Formula; Space group; Case; experiment; Theory; Remark; Volume [Å³ per atom]
Au2Nb; P6/mmm, No. 191; external pressure of 8 GPa; Au2Nb (P6/mmm) at ambient pressure: volume = 16.69 Å³/atom (diffraction); HSE; -; 16
As4Ca3Cu2Mg2; P-3m1, No. 164; -; -; HISS; -; 21
Li2HgSiSe3Te; Cm; -; -; HSE; -; 25
Ca2Cl5Rb; Immm, No. 71; external pressure of 4.5 GPa; -; r2SCAN+D3(BJ); -; 24
Cl6CuNa2Rh; R3, No. 146; -; -; r²SCAN; -; 23
LuO8ScTa2; C2, No. 5; -; -; MACE-MPA-0 (machine-learned potential); -; 12
Au4HfMn; C2/m, No. 12; -; -; r2SCAN+rVV10; -; 17
BCoNY; P4/nmm, No. 129; -; -; r²SCAN; -; 11
Mg2GeO4; Fd-3m; -1.5% uniaxial strain along [001]; unstrained Mg2GeO4 (Fd-3m): volume = 10.01 Å³/atom (diffraction); vdW-DF2; -; 11
RbKTl2Br4; P2/m; -; -; PET-MAD-S 1.6 (machine-learned potential); -; 38
ZrScRh10; C2/m; -; -; r²SCAN; -; 15
MgS; P42/mnm; at 4 GPa; MgS (Fm-3m) at ambient pressure: volume = 17.61 Å³/atom (diffraction); PET-OMat-S (machine-learned potential); -; 22
AsGaIn2P2; I-4m2, No. 119; -; -; HSE; -; 25
Rb4RuO4; C2/m; -; -; r²SCAN; -; 21
Cd2SeTe; I-42d, No. 122; -; -; GGA-PBEsol; -; 31
V2Ir3; I4/mmm; -; -; HSE; -; 14
calcium tungstate; I41/a, No. 88; -; volume = 13.03 Å³/atom (diffraction); CHGNet 0.3.0 (machine-learned potential); -; 14
O6SnTiZn2; R3, No. 146; -; -; r2SCAN+D3(BJ); -; 11
h-tungsten trioxide; P6/mmm, No. 191; -; volume = 14.99 Å³/atom (diffraction); PET-MAD-S 1.6 (machine-learned potential); -; 15
L12 Ir3Ti; Pm-3m, No. 221; external pressure of 10 GPa; Ir3Ti (Pm-3m) at ambient pressure: volume = 14.21 Å³/atom (diffraction); r²SCAN; -; 14
La2LiO6Ru; C2/m, No. 12; -; La2LiO6Ru (P21/c): volume = 12.20 Å³/atom (diffraction); SevenNet-l3i5 (machine-learned potential); not the ground state; 13
CdZn2O3; P3m1; -; -; HSE; -; 13
MgZnGa4O8; R3m; -; -; r²SCAN; -; 10
Cu3In3S5Se; P31m, No. 157; -; -; PET-OMat-S (machine-learned potential); -; 22